[PBE] ordered Si0.5Ge0.2Sn0.3 [Cm] (remark: doubtful: it includes the strain energy of another functional's geometry): formation energy = 0.12 eV per atom
[PBE] Mo3NbTa [R3m]: volume per atom = 16.7 Å^3/atom
[HSE06] ordered In0.75Ga0.25N [R3m], (11-20) surface plane, thickness t = 6.9 Å: IP = 5.91 eV
[PBEsol] HfN6Ti5 [P-3m1], neutral titanium-site vacancy (site 1 of 3), calculated in a cell of 48 atoms: electronic density of states near the Fermi level (within about 0.4 eV) = 0.365 states/eV per atom
[r2SCAN+SOC] HfPtSi [Pnma], neutral platinum-site vacancy, calculated in a cell of 24 atoms: calculated energy separation between the highest filled and lowest empty states = 0.000 eV
[HSE06] BiSbTe3, neutral tellurium-site vacancy (next to 2 Bi and 1 Sb) in a sheet, calculated in a cell of 20 atoms (remark: doubtful): IP = 4.82 eV
[PET-OMat-S+D3(BJ) (machine-learned potential)] ordered W0.5Mo0.5S2 [Pmma], neutral copper interstitial, 24 atoms per supercell, pure elements as reference: formation enthalpy = 0.90 eV
[LDA] PtGe2 [Pnnm], (010) surface, 6.2 Å film: electronic density of states near the Fermi level (within about 0.2 eV) = 0.536 states/eV per atom
[PBEsol] wurtzite InN [P63mc]: volume per atom = 15.9 Å^3/atom; vs lab value: volume = 15.39 Å³/atom (diffraction)
[LDA] ordered Hg0.5Zn0.5S0.5Te0.5 [R3m], aluminum atom occupying a mercury lattice site, substituted fraction x = 1/7 (remark: doubtful: it includes the strain energy of another functional's geometry): substitution energy E_sub = -0.81 eV
[revPBE] ScIn3N4 [P4/mmm], neutral In-on-Sc antisite, under -3% of biaxial strain in the (001) plane, 32-atom cell, from the pure elements (remark: doubtful: it includes the strain energy of another functional's geometry): formation enthalpy = 4.17 eV
[PET-OMat-S (machine-learned potential)] C3Ta2V [I4/mmm], (110) surface plane, thickness t = 8.7 Å: surface energy γ = 1.13 J/m²
[r2SCAN] ordered Ga0.5In0.5N [R-3m], magnesium atom occupying an indium lattice site, substituted fraction x = 1/7 (remark: doubtful: it includes the strain energy of another functional's geometry): substitution energy E_sub = -1.48 eV
[PBE] K2NiAs2 [Cmcm], (100) surface, 6.4 Å film: calculated band-gap energy = 0.51 eV
[PBEsol] Fe2RuPb [Fm-3m], (110) surface, 4.3 Å film: surface energy γ = 0.83 J/m²
[MACE-MPA-0+D3(BJ) (machine-learned potential)] ordered BiSbSe1.5Te1.5 [C2/m]: volume per atom = 30.1 Å^3/atom
[PBEsol] O4WZr [Pc]: formation energy = -2.60 eV per atom
[HSE06@PBE] C2Li4N3P [Amm2]: calculated band-gap energy = 2.97 eV
[r2SCAN+rVV10] alpha-Sn [Fd-3m]: electronic density of states near the Fermi level (within about 0.4 eV) = 0.051 states/eV per atom
[PBE] CdI2-type PtSe2, nanosheet, number of layers: 1: calculated band-gap energy = 1.33 eV; vs lab value: PtSe2 (layered 1T, P-3m1): band gap = 0.6 eV (few layers, 2 layers, scanning tunneling spectroscopy)
[PBE] InAl2PAs2 [Imm2], (100) surface, 6.1 Å film: conduction band minimum below the vacuum level = 4.84 eV
[PBEsol] Ti2NiPtSi2 [P-4m2] (remark: doubtful): directionally averaged hole effective mass (harmonic mean) = 0.881 mₑ
[PBE+D3(BJ)] Sn3Se5S [R3]: density = 5.760 g/cm^3, nearest-neighbor distance averaged over all atoms = 2.671 Å, unit cell dimension a = 6.602 Å, c lattice constant = 17.94 Å, avg. distance from S to its 3 NNs = 2.610 Å, avg. distance from Se to its 3 NNs = 2.726 Å
[PBEsol] Ga4NP3 [P-4m2], neutral P interstitial, 32-atom cell, from the pure elements (remark: doubtful: it includes the strain energy of another functional's geometry): formation enthalpy = 1.65 eV